cubic GaSb, temperature: 300 / HSE06 / κ<sub>L</sub> along c at 300 K (HSE06, phonon BTE) 39.48 W/(m K) / HSE06 gain in phonon thermal conductivity at 300 K on removing isotope scattering 2.46 %; vs measured: thermal conductivity = 40 W/(m K) (300 K)
orthorhombic SrTeO<sub>4</sub> in Pbcn, temperature: 300 / HSE06 / κ<sub>L</sub> along c at 300 K (HSE06, phonon BTE) 4.61 W/(m K)
monoclinic Li<sub>2</sub>TiO<sub>3</sub>, temperature: 300 / HSE06 / κ<sub>L</sub> along c at 300 K (HSE06, phonon BTE) 2.05 W/(m K); vs measured: thermal conductivity = 3 W/(m K) (polycrystal, 300 K, laser flash diffusivity and heat capacity)
rhombohedral BaMg<sub>2</sub>(AsO<sub>4</sub>)<sub>2</sub> in R-3, temperature: 300 / HSE06 / κ<sub>L</sub> along c at 300 K (HSE06, phonon BTE) 1.15 W/(m K)
monoclinic Ca<sub>2</sub>BiScO<sub>6</sub> in P2<sub>1</sub>/c, temperature: 300 / HSE06 / κ<sub>L</sub> along c at 300 K (HSE06, phonon BTE) 4.31 W/(m K)
wurtzite-stannite Cu<sub>2</sub>ZnSiS<sub>4</sub>, temperature: 300 / HSE06 / κ<sub>L</sub> along c at 300 K (HSE06, phonon BTE) 6.92 W/(m K)
Mg2NbN3 in P21/c, temperature: 300, grain: 50 / HSE06 / κ<sub>L</sub> along c at 300 K (HSE06, phonon BTE) 7.34 W/(m K) / HSE06 lattice thermal conductivity for 50 nm grains normalized to the bulk value at 300 K 54.1 %
rhombohedral HgGa<sub>4</sub>P<sub>4</sub>Se in R3m, temperature: 300 / HSE06 / κ<sub>L</sub> along c at 300 K (HSE06, phonon BTE) 1.54 W/(m K)
trigonal BaSb<sub>2</sub>O<sub>6</sub> in P-31m, temperature: 300 / HSE06 / κ<sub>L</sub> along c at 300 K (HSE06, phonon BTE) 3.77 W/(m K)
theta-Al2O3 in C2/m, temperature: 300 / HSE06 / κ<sub>L</sub> along c at 300 K (HSE06, phonon BTE) 33.74 W/(m K); vs measured: Al2O3 (corundum, R-3c): thermal conductivity = 38.9 W/(m K) (along c, 298 K)
hexagonal CaY<sub>4</sub>Si<sub>3</sub>O<sub>13</sub> in P6<sub>3</sub>, temperature: 300 / HSE06 / κ<sub>L</sub> along c at 300 K (HSE06, phonon BTE) 1.79 W/(m K)
orthorhombic Ca<sub>3</sub>MgSe<sub>4</sub> in Cmmm, temperature: 300 / HSE06 / κ<sub>L</sub> along c at 300 K (HSE06, phonon BTE) 5.19 W/(m K)